Calculated properties

According to LAK ΔSCF on r²SCAN geometries, a Ga atom (with a share of the trapped electrons; neighbours O at 1.88, 1.89 and 1.91 Å; nearest metal In at 2.79 Å; 3.29 Å from the defect) at interstitial H (charge -1; as a hydroxyl; nearest metals Ga at 2.6 Å, Zn at 2.6 Å, Zn at 2.8 Å, In at 2.9 Å and In at 3.1 Å) in amorphous InGaZnO₄ (remark: not checked against measurements; a learned potential made the glass; metals trap two of the electrons, and in HSE06 such forms are almost never as stable as charge +1; without the cell's charged background, about 0.2 eV higher per unit of positive charge) has a Ga 2p core-level binding energy shift relative to the Ga average in the defect-free film of -0.56 eV.
According to vdW-DF2, Si(nPr)(OMe)3 adsorbed on Mo(110), with half a layer of O in threefold hollows (2×1) (coverage 0.55 per nm², intact) has a shortest O(adsorbate)-Mo(surface) bond length of 2.58 angstrom.
According to HSE06 ΔSCF on r²SCAN+rVV10 geometries, a C atom (bonded to 3 H and N; one of 4 alike) of intact adsorbed Hf(NEtMe)4 on bare α-Al2O3(0001) (coverage 0.73 per nm²) (remark: not checked against measurements) has a binding-energy offset of the C 1s photoemission line from that of C bonded to one N and 3 H in Hf(NMeEt)4 gas of -0.38 eV.
Experimentally, NiBi3 (Pnma) has a = 8.884, b = 4.097, c = 11.49 Å (orthorhombic CaLiSi2-type, Pnma setting, powder X-ray diffraction, on the paper's own axes). At the DFT (r2SCAN) level, NiBi₃ in Pnma (cell setting with b < a < c) (remark: without dispersion, so weakly bound layers or chains may lie too far apart) shows an a-axis lattice constant of 9.188 angstrom, a unit cell dimension b of 4.090 angstrom and a unit-cell parameter c of 11.759 angstrom.
At the DFT (r2SCAN) level, Ge in Fd-3m (biaxial tension, ε_xx = ε_yy, σ_zz = 0, z ⊥ (100)) shows a stored elastic energy when biaxially strained by 12% of 206.6 meV atom⁻¹, a stored elastic energy when biaxially strained by 14% of 264.1 meV atom⁻¹, a stored elastic energy when biaxially strained by 16% of 323.0 meV atom⁻¹, a stored elastic energy when biaxially strained by 17.3% of 362.7 meV atom⁻¹, a stored elastic energy when biaxially strained by 18% of 381.8 meV atom⁻¹ and a stored elastic energy when biaxially strained by 19% of 410.1 meV atom⁻¹.
At the HSE06-D3(BJ)//r²SCAN+rVV10 with a CCSD(T) cluster correction level, the reaction H(g) + Cl* → HCl(g) (abstraction by a radical) at a surface Ge atom next to Si on chlorine-passivated silicon (001) surface with 2×1 periodicity (surface supercell of 2.36 nm²) (remark: r2SCAN+rVV10 missed its lab check on barriers) shows an activation barrier relative to the adsorbed state of 0.24 eV, a saddle-point energy relative to the separated reactants of 0.22 eV, a backward barrier from the adsorbed products of 1.27 eV and an E_a,overall incl. desorption (largest energy increase from any state to a later one) of 0.24 eV.
At the DFT (r2SCAN) level, MgNiGe in Pnma (remark: not checked against measurements) shows a spin-summed Fermi surface area of 21.8 Å⁻², a mean Fermi velocity v_F of 6.09 ×10⁵ m/s and a DOS at E_F of 0.385 states/(eV atom).
According to DFT (PBEsol), C-doped Rh(111)/bcc Ta(110) coincidence interface (0.75 nm² of interface per solute atom, supercell with 6:5 surface cells, rotation angle 19.5°, in-plane strains in Ta of -0.4% and -2.4%) (remark: the same calculation in r2SCAN missed its lab check; an idealized interface, with no sites tried inside the Ta; the conductor would break within itself first) has a ΔW_sep per solute atom (Rice-Wang), solute on the Rh fracture surface, negative for embrittlement of 0.19 eV.
At the rev-vdW-DF2 level, solid Al(C19H36N3)Cl2 (C19H36N3 has SMILES CC(C)N(C(=NC1CCCCC1)[N-]C1CCCCC1)C(C)C) (crystal of discrete molecules packed in C2/c, 2 f.u. in the primitive cell) shows a density of 1.212 g/cc and a unique-axis length of 10.119 angstrom.
According to r²SCAN+rVV10, hexagonal wurtzite Al₀.₇₅Sc₀.₂₅N having Mg on 18.8% of its cation sites and compensating vacancies on 6.25% of its N sites (zero pressure, one Al₂₇Sc₁₂Mg₉N₄₅ SQS) has a volume/cation of 23.05 Å³, a c/a ratio of 1.421 and a mean wurtzite u value of 0.4323.
According to ωB97M-V/C-PCM//B3LYP-D4 with no outer waters, the reaction of [Sb(OH)₆]⁻ with HF in water to give [SbF(OH)₅]⁻ and H₂O (remark: not checked against measurements, and ωB97M-V/SMD's mean absolute error on binding constants is 8.1 log units) has a logarithm of the equilibrium constant (log_10 K) at 25 °C of 8.6.
According to r²SCAN with semicore states, an O atom (bonded to 3 In and 1 Zn at 1.96 to 2.41 Å) in a-InZnO (In:Zn = 2:1) (quenched sample no. 1, free of defects) (remark: such values missed their lab check; a learned potential made the glass) has a ¹⁷O C_Q of 3.30 MHz.
According to DFT (r2SCAN), an O atom (bonded to 1 In, 1 Ga and 1 Zn; 2.75 Å from the defect) at interstitial H (charge +1; as a hydroxyl; nearest metals In at 2.6 Å, Ga at 2.6 Å, In at 2.7 Å, Ga at 2.8 Å and In at 2.8 Å) in amorphous InGaZnO_x (In/Ga/Zn molar ratio 2/1/1) (remark: not checked against measurements; a learned potential made the glass; without the cell's charged background, about 0.2 eV higher per unit of positive charge; with the core hole its sign may differ) has a ΔE_B(O 1s, initial state) with respect to the pristine-film O average of 0.29 eV and an initial-state contribution to the O 1s binding energy shift, referenced to the same atom with no defect present of -0.06 eV.
According to ωB97X-D3(BJ), gaseous Hf(OMe)4(NCMe) (name: (acetonitrile)tetramethoxohafnium) has a ZPVE of 5.786 eV.
According to RPBE//rev-vdW-DF2, SiOH* on the Si-terminated hexagonal MoSi₂(10-11) surface (remark: the same calculation in rev-vdW-DF2 missed its lab check) has a reaction energy to form it from the gases H₂O, SiH₄ and H₂ of -1.13 eV.
At the DD-PBE0 level, interstitial H in amorphous In-Ga oxide (In:Ga = 1:5) (remark: a learned potential made the glass; not checked against measurements) shows a (+1/-1) transition level standard deviation over samples (most stable site per charge, only hydride configurations in the -1 state) of 0.19 eV and a standard deviation over samples of the +1/-1 transition level, between each charge's most stable site of 0.20 eV.